Computed values

According to DFT-PBEsol, NaMnH$_{3}$ in Pm$\bar{3}$m, no. 221 (-1.5% biaxial strain in the (111) plane) (remark: not the ground state) has a cell parameter a of 3.667 Å, a density of 2.727 g/cm3, an average nearest-neighbour interatomic distance of 1.981 Å, a shortest H nearest-neighbour distance of 1.834 Å, a distance from hydrogen to the furthest atom in its first coordination sphere of 1.834 Å and an ε$_{⊥}$ (normal to the (111) plane) of 0.910 %.
According to DFT-PBEsol, SnSi$_{3}$CGe$_{3}$ in Amm2, no. 38 (+2% uniaxial strain along [010]) has an average volume per atom of 18.4 Å³ per atom.
According to MEAM (force field), MnCoNi$_{6}$ in Pmm2, no. 25 has a lowest ω$_{opt}$(Γ) (< 0 if imaginary) of 150.7 cm^-1.
According to PBE0, InGaO$_{3}$ in P6$_{3}$/mmc, no. 194 has a theoretical band gap of 3.65 eV. Experiment gives InGaO3 (β-Ga2O3 type, C2/m) a band gap of 3.3 eV (approximate).
According to DFT-r2SCAN, a sheet of BiSbSeTe2 (remark: doubtful) has an ionisation energy of 5.45 eV.
According to MACE-MPA-0+D3(BJ) (machine-learned potential), RbAgO in I4/mmm, no. 139 (-1.5% biaxial strain in the (001) plane) has an average volume per atom of 24.1 Å³ per atom. Measurements on unstrained RbAgO (I4/mmm) find a volume of 23.74 Å³/atom (diffraction).
According to DFT-PBE, rock-salt strontium telluride (+2% uniaxial strain along [111], other dimensions held) has an elastic strain energy of 2.306 meV atom⁻¹ and a uniaxial stress (tension positive) of 1.022 GPa.
At the DFT-HSE06 level, ordered Mg$_{0.5}$Hg$_{0.5}$S$_{5}$ in C2/m, no. 12 shows a theoretical band gap of 0.83 eV.
According to DFT-PBE, GaTa in Cmmm (+3% uniaxial strain along [010], other dimensions held) has an electronic density of states near the Fermi level (within about 0.2 eV) of 0.463 states/eV per atom, an average Fermi velocity of 5.097 10⁵ m/s, an elastic strain energy of 10.35 meV atom⁻¹ and a uniaxial stress (tension positive) of 6.720 GPa.
At the LAK level, VPbO4 in Cmmm (on the lattice of VSnO4) shows a magnetic moment of 0.17 Bohr magnetons per atom.
At the DFT-PBEsol level, ThCr2Si2-type LaCo2P2 in I4/mmm (spins ferromagnetic) shows an electronic density of states near the Fermi level (within about 0.4 eV) of 0.783 states/eV per atom, a degree of spin polarisation around E$_{F}$ of 16.74 % and a max. atomic spin moment m$_{s}$ of 0.394 μB. Experiment gives LaCo2P2 (tetragonal, I4/mmm) an ordered moment of 0.4 μB (for Co).
According to DFT-PBE, wurtzite AlN in P63mc (at 9 GPa) has a CBM effective mass of 0.31 m_0.